| crystal | space group | case | theory | result | experiment |
|---|---|---|---|---|---|
| Mn2AlN3 | P-3m1, no. 164 | - | r²SCAN+rVV10 | shear modulus 151 GPa; Young's modulus 373 GPa | - |
| BaCu7HgIn7O16 | C2/m, no. 12 | - | HSE06 | volume 14.6 Å³/atom | - |
| SrCaMg4N4 | P21/m | - | HSE06 | volume 13.6 Å³/atom | - |
| ThGa3 | P63/mmc, no. 194 | (20-21) face | r2SCAN | surface energy 1.07 J/m2 | - |
| TaMoO4 | P-1, no. 2 | - | HSE06 | volume 13.3 Å³/atom | - |
| CdCl2 | P-3m1, no. 164 | - | r²SCAN+rVV10, averaged at 300 K | mean hole mass 2.33 mₑ | - |
| CdMnHf2O7 | Cmcm, no. 63 | (1 0 1) face | HSE06, as a correction to r²SCAN | ionisation energy by HSE06 7.84 eV; electron affinity by HSE06 4.69 eV | - |
| K2ZnZrSe3S | Pm, no. 6 | - | DD-r²SCANH with spin-orbit coupling | excess of the least direct gap over the band gap by DD-r2SCANH 0.00 eV | - |
| Ta12Nb12In7C12 | R3m | (0001) surface | RPBE | adsorption energy of CO by RPBE -1.97 eV | - |
| NiPdSi2 | P21/m, no. 11 | (1 1 -1) face, non-spin-polarized | r2SCAN | work function 4.82 eV | - |
| Zn29SiTe24S6 | P1, no. 1 | - | HSEsol | calculated band gap 1.22 eV | - |
| K5DyO4 | Pmmn, no. 59 | - | HSE06 | formation energy -1.72 eV/atom | - |
| Cs4Rb8Cu12V7SbO32 | R3m | - | r2SCAN | shear modulus 13 GPa; Young's modulus 33 GPa | - |
| Li4Ta7PoO22 | R-3, no. 148 | - | r²SCANh | calculated least direct gap 1.84 eV; calculated band gap with spin-orbit coupling 1.62 eV; density 7.44 g/cm³; energy above competing phases 50 meV/atom | - |
| MnCoNiGe | P4/nmm, no. 129 | - | r2SCAN | largest atomic moment 3.49 μB; magnetisation 1.28 T; size of the spin polarisation at Fermi level 22 %; lead of parallel spins over the best other order 59 meV per magnetic atom | MnCoNiGe (alloy, Fm-3m): saturation moment per atom = 1.025 μB (5 K, magnetisation isotherm to 50 kOe) |
| Cs7SbTe2 | P21/m | - | r²SCAN+rVV10 | formation energy -0.97 eV/atom | - |